DFT results

formula & symmetry & system & functional & cell volume per atom [A^3/atom] & experiment \\
\hline
rhombohedral antimony(III) selenide & R-3m & at a pressure of 2 GPa & r²SCAN & 24.5 & Sb2Se3 (Pnma) at ambient pressure: volume = 27.09 Å³/atom (diffraction) \\